Sc2Y2AlN5 (R3m), +2.25% biaxial strain in the (0001) plane
functional: PBEsol
remark: doubtful: the gap is so narrow that the bands may be crossed or inverted
calculated minimum vertical band gap: 1.033 eV

InBiBr₆, 2D slab, +4.8% biaxial strain in its plane
functional: HSE06
calculated minimum vertical band gap: 4.125 eV

AlIn₂As₃ (P3m1)
functional: HSE03
calculated minimum vertical band gap: 0.887 eV

novgorodovaite (CaCH₂O₃Cl), +2% biaxial strain in the (001) plane
functional: LAK
calculated minimum vertical band gap: 4.334 eV

2H-SiC (P63mc)
functional: GW (G0W0@PBEsol)
calculated minimum vertical band gap: 4.987 eV
expt.: SiC (cubic, F-43m): smallest direct gap 6.0 eV (300 K)

BiBaO₂Cl (Cmcm), +2% biaxial strain in the (001) plane
functional: r2SCAN+D4
calculated minimum vertical band gap: 3.735 eV
expt.: unstrained BiBaO2Cl (Cmcm): band gap 3.71 eV (powder, UV-vis diffuse reflectance)

SnSi₅C₆ (Pm), -0.75% biaxial strain in the (001) plane
functional: PBE0@PBE
calculated minimum vertical band gap: 2.568 eV

AlGa₅N₆ (P31m), +2% uniaxial strain along [11-20], other dimensions held
functional: HSE06@PBE
calculated minimum vertical band gap: 3.139 eV

SrTiO₃ (strontium titanium trioxide) (P4mm), at 10 GPa
functional: GW (G0W0@LDA)
calculated minimum vertical band gap: 3.876 eV
expt.: SrTiO3 (perovskite, Pm-3m) at ambient pressure: smallest direct gap 3.75 eV (ellipsometry)

PtHfS₄ (P3m1), on the lattice of HfSnS4
functional: r2SCAN+D3(BJ)
calculated minimum vertical band gap: 1.758 eV

YLuAl2O6 (P-3m1), +1.6% biaxial strain in the (10-10) plane
functional: AM05
calculated minimum vertical band gap: 3.717 eV

MoWS₄ (R3m), -0.75% uniaxial strain along [1-100]
functional: PBE+D3(BJ)
calculated minimum vertical band gap: 1.596 eV
expt.: unstrained Mo0.5W0.5S2 (alloy, 2H, P63/mmc): smallest direct gap 1.94 eV (80 K, reflectance spectroscopy)